First-principles data

When CuAl3PN5 (space group P21) is calculated with r²SCAN, the volume is 10.1 Å3/atom.
When Pd6Hg2B (space group Fm-3m) is calculated with r²SCAN, the volume is 15.3 Å3/atom.
We ran r²SCAN on Cs2Ta3ReO12 (space group P4332) and found that its volume is 15.7 Å3/atom.
When AgZn2GaTe4 (space group I-42m) is calculated with r²SCAN, the volume is 29.6 Å3/atom.
When SrBi2O6 (space group P-31m) is calculated with HSE06+D3, the volume is 15.4 Å3/atom. Measurements on it find a volume of 15.77 Å³/atom (diffraction).
We ran r²SCAN on CrB-type TiB and found that its volume is 10.6 Å3/atom. When TiB (Pnma) is measured, the volume is 10.67 Å³/atom (diffraction).
We ran r2SCAN+rVV10 on AlV2Se4 (space group P-1) and found that its volume is 19.6 Å3/atom.
We ran r²SCAN on ordered Sn0.125Ge0.5Si0.375 (space group P-43m) and found that its volume is 23.0 Å3/atom.
We ran r2SCAN+rVV10 on Na5TaWSe8 (space group P-4) and found that its volume is 27.1 Å3/atom.
We ran HSE on Au2SiTe3 (space group Cc) and found that its volume is 29.3 Å3/atom.
We ran r2SCAN+rVV10 on Ra2Pt (space group P-3m1) and found that its volume is 47.6 Å3/atom.
We ran HSEsol on Lu12Zr11PO41N (space group Cm) and found that its volume is 15.2 Å3/atom.